Within LAK, tetragonal FeCuSe2 (P-42m) (remark: in its own antiferromagnetic order) is found to have a net spin moment of 0.00 μB/atom. orthorhombic HgCl2 (Pnma) (geometry from r2SCAN plus rVV10 nonlocal correlation) was studied in RPA, where its formation energy equals -0.75 eV/atom. Experimentally, it has a formation enthalpy of -224.3 kJ/mol, or -0.7749 eV/atom (orthorhombic). fluorite-type SrCl2 (Fm-3m) was studied in r²SCAN+D3, where its TO phonon frequency at Γ equals 146 cm⁻¹. In experiments on it, the zone-centre TO phonon is 147 cm⁻¹ (fluorite). orthorhombic CdEuGeS4 (Ama2) was studied in revPBE+D3 (remark: in its own antiferromagnetic order), where its net spin moment equals 0.00 μB/atom. Within CAM-B3LYP, tetragonal BiOCl (P4/nmm) (geometry from r2SCAN plus rVV10 nonlocal correlation) is found to have a calculated direct gap Eg^dir of 6.97 eV. As measured, BiOCl (P4/nmm) has a smallest direct gap of 3.5 eV (298 K, optical absorption). Within HSE06+D3, GdAl2 (Fd-3m) is found to have an average volume per atom of 19.4 Å^3/atom. cubic YbB6 (Pm-3m) was studied in LDA, where its net spin moment equals 0.00 μB/atom. Mo was studied in LAK, where its net spin moment equals 0.00 μB/atom. hexagonal La5Ge3 (P6_3/mcm) was studied in vdW-DF3-opt2, where its average volume per atom equals 29.6 Å^3/atom. α-CsCl (Pm-3m) was studied in r²SCAN+rVV10, where its bulk modulus B equals 21 GPa. In the lab, it shows a bulk modulus of 18 GPa (cubic, polycrystal, 293 K). zircon-type ScPO4 (I4_1/amd) was studied in revPBE (remark: without LO-TO splitting), where its highest-frequency Γ mode without LO–TO splitting equals 1018 cm⁻¹. Within CAM-B3LYP, orthorhombic KInTe2O6 (Pnma) (geometry optimized with r2SCAN) is found to have a calculated direct gap Eg^dir of 7.10 eV. Within r²SCAN with independent particles and G0W0's gap, at 589 nm, cubic TaKO3 (Pm-3m) (geometry optimized with r2SCAN) is found to have a refractive index of 2.13 and a refractive index anisotropy (Δn) of 0.000. In experiments on it, the refractive index is 2.24 (cubic, single crystal, at 623 nm). CsInTe2 (C2/c) was studied in r2SCAN, where its binding energy per atom relative to free atoms equals 2.84 eV/atom. tetragonal Tl6SeI4 (P4/mnc) was studied in OFR2, where its lattice parameter a equals 9.110 angstrom and its cell length c equals 9.667 angstrom. Measurements on Tl6SeI4 (P4/mnc) find a = 9.18, c = 9.68 Å. Within r²SCANh, orthorhombic ZnSeO3 (Pbca) is found to have a lattice parameter a of 6.204 angstrom, a unit-cell edge length b of 11.964 angstrom and a cell length c of 7.237 angstrom. In experiments on ZnSeO3 (Pbca), a = 6.225, b = 11.976, c = 7.188 Å (diffraction, on the paper's own axes).